Simulation summary

Calculations on iridium (at a pressure of 1.5 GPa) with revTPSS yield a density of states within about 0.2 eV of the Fermi level of 0.907 states/eV per atom, a mean Fermi velocity of 7.925 10⁵ m/s, a Drude plasma energy (mean over directions) of 10.71 eV and a resistivity times mean free path, ρλ (mean over directions) of 3.696 10⁻¹⁶ Ω m². In the lab, Ir (Fm-3m) shows a product of resistivity and mean free path of 3.8 10⁻¹⁶ Ω m² (film, 295 K, by Fuchs' model, Fuchs-Sondheimer fit of resistivity against thickness). Calculations on AlBN2 (Cm) ((001)-plane biaxial strain: +0.5%) with GGA-PBE yield an energy relative to the unstrained cell of 0.643 meV/atom and a mean in-plane stress, positive in tension of 2.538 GPa. With GGA-PBEsol, we obtain for TaNbO5 (P2/m) (-1.5% biaxial strain in the (001) plane) a lattice constant a of 6.688 Å, a lattice constant b of 3.798 Å, a lattice constant c of 7.713 Å, a density of 6.176 g/cm³, a mean distance to the nearest neighbour of 1.907 Å and a shortest distance from O to its first shell of neighbours of 1.852 Å. With SevenNet-0+D3(BJ) (machine-learned potential), we obtain for PbZrO3 (P4mm) (+1.2% biaxial strain in the (100) plane) a volume of 15.1 Å³ per atom. As measured, unstrained PbZrO3 (Pbam) has a volume of 14.27 Å³/atom (100 K, diffraction).